First-principles data

## Sc4AsS3 (R-3m), spin-orbit: if heavy
r2SCAN results
300 K resistivity of 8-nm-wide square nanowires from r2SCAN, corrected for spin-orbit interaction where applicable: 46.2 μΩ-cm

## alpha-Al4SiC4
r2SCAN, quasi-harmonic to first order results
α_V/3 at 300 K (r2SCAN): 4.7 ×10⁻⁶ K⁻¹
r2SCAN average linear TEC in the range 300–1000 K: 6.7 ×10⁻⁶ K⁻¹
mode-averaged Grüneisen parameter at 300 K calculated with the r²SCAN functional: 1.05
thermal pressure coefficient αK_T at 300 K calculated with r²SCAN: 2.47 MPa/K
measured: linear thermal expansion coefficient = 6.2 10⁻⁶/K

## β-GaSe (P63/mmc)
HSE06+D3 results
ΔH_f: -0.67 eV per atom
measured: GaSe (phase not stated): formation enthalpy = -35 kcal/mol (298 K, combustion calorimetry)

## MnFe5Al6 (C2/m)
r2SCAN results
G-modulus: 83 GPa
modulus of elasticity: 200 GPa

## lapieite (CuNiSbS3)
HSE06 with spin-orbit coupling results
minimum direct gap minus fundamental gap from HSE06 with spin-orbit coupling: 0.00 eV
HSE06 band gap reduction due to spin-orbit coupling: 0.03 eV

## tetragonal NaAlH4
r2SCAN results
magnetic moment: 0.00 μB per atom

## Mg2GaSbO6 (R3), temperature: 300, grain: 20
r2SCAN results
maximum directional lattice thermal conductivity at 300 K from the Boltzmann transport equation with r2SCAN: 11.29 W/m-K
isotropic average of the lattice thermal conductivity tensor at 300 K without isotopic disorder (phonon Boltzmann equation, r2SCAN meta-GGA): 11.06 W/m-K
four-phonon contribution to the total scattering rate of heat-carrying phonons at 300 K (BTE, r2SCAN): 3.5 %
cutoff MFP giving half of the total lattice thermal conductivity at 300 K by the BTE with the r2SCAN meta-GGA: 65.5 nm
aa component of the lattice thermal conductivity tensor at 300 K (BTE with r2SCAN force constants): 11.29 W/m-K
lattice thermal conductivity along the b axis at 300 K (BTE, r2SCAN): 11.29 W/m-K

## double perovskite NaLa2TaO6
r2SCAN+rVV10 results
crystal density: 7.01 g/cm^3
E_hull (compound itself excluded from the hull): -8 meV/atom
atomization energy per atom: 6.89 eV per atom

## Na6CrF12 (P-1)
r2SCAN results
remark: the magnetic order is undecided
magnetic moment: 0.00 μB per atom

## GdCu6O8I (Fm-3m)
Boltzmann equation in r2SCAN+U results
remark: without scattering by electrons or spins; metallic, and in good metals electrons carry most of the heat; the lattice part leaves out scattering by electrons, so may be too high
r2SCAN+U Boltzmann-transport phonon thermal conductivity anisotropy factor (highest/lowest direction) at T = 300 K: 1.00
smallest principal value of the lattice thermal conductivity tensor at 300 K from the Boltzmann transport equation with r²SCAN+U: 11.24 W/m-K
κ_l,avg at T = 300 K from r²SCAN+U: 11.24 W/m-K

## senarmontite (Sb2O3)
AMSET (on HSE06's bands) results
electron drift mobility in the photodiode: 47.3 cm²/(V s)
μ_h (photodiode): 4.4 cm²/(V s)

## PaSc3Ru3 (R3m)
r2SCAN results
crystal density: 8.32 g/cm^3
E_hull (compound itself excluded from the hull): 0 meV/atom
atomization energy per atom: 5.95 eV per atom
D(E_F): 0.41 per eV per atom

## WBSe (R-3m)
r2SCAN+rVV10 results
magnetic moment: 0.00 μB per atom

## Rh7Sn3H2 (Cmmm)
r2SCAN results
average volume per atom: 13.2 Å^3/atom

## Ba2SmInSe5 (Cmc2_1)
r2SCAN+rVV10 results
remark: 4f levels left out
calculated E_gap: 1.51 eV

## ZnAl2 (P-3m1)
isotropic Eliashberg theory in r2SCAN results
superconducting transition temperature from isotropic Eliashberg theory: 0.9 K

## Ag2FeI4 (I-42m)
r2SCANh results
average volume per atom: 37.5 Å^3/atom

## CsPaO3(310) surface (Pm-3m)
r2SCAN results
surface formation energy: 0.80 J m⁻²

## rutile FeF2, wavelength: 193
HSE06 results
index of refraction at λ = 193 nm (HSE06): 1.71
birefringence at 193 nm from the HSE06 band structure: 0.074

## FeCuSb (P4/nmm)
r2SCAN results
ΔH_f: 0.05 eV per atom

## ThCu2Si2(112) surface (I4/mmm)
r2SCAN results
surface formation energy: 1.50 J m⁻²

## wurtzite GaN (P63mc)
HSE06, on the structure from r2SCAN, of the electrons alone, at long wavelengths results
birefringence at the HSE06 level: 0.032
refractive index from the HSE06 hybrid functional: 2.268
measured: refractive index = 2.6 (near the band-gap wavelength)

## Y4As3S (I4/mmm)
r2SCAN+rVV10 results
ΔH_f: -1.99 eV per atom

## Ti5VFe4 (R-3m)
r2SCAN results
remark: the magnetic order is undecided
largest atomic magnetic moment: 1.94 μ_B
saturation magnetization: 0.24 T
absolute spin polarisation at the Fermi level: 32 %
energy gain of the FM state over the most stable alternative spin configuration: 1 meV per magnetic atom

## LaOS (Cmce)
G0W0 with spin-orbit coupling results
calculated E_gap: 3.06 eV
measured: optical gap = 2.56 eV (the onset of absorption within the sulphur pairs, at an unstated temperature, by diffuse reflectance, on a powder)

## Ba8Zr3Sb4O24 (I4/mmm)
r2SCAN results
G-modulus: 86 GPa
modulus of elasticity: 214 GPa

## La3Sb2O (Pnma)
r2SCAN+rVV10 results
average volume per atom: 29.5 Å^3/atom

## In3GaP4 (P-43m)
r2SCAN's bands fitted to HSE06's (with spin-orbit coupling) results
band-gap energy of the bands employed, from HSE06 with spin-orbit coupling (SOC): 1.55 eV

## In3AlO6 (R-3)
a thermal average over PBEsol's bands (fitted to HSE06's) results
valence-band conductivity effective mass based on HSE06 bands: 3.907 m₀

## ZnTaO3 (P-1)
HSEsol results
average volume per atom: 13.5 Å^3/atom

## Th4B2C4O (C2/m)
r2SCAN results
average volume per atom: 15.1 Å^3/atom

## BaLaPd2As2 (P-3m1)
linear response in r2SCAN results
electron-phonon coupling constant λ: 0.27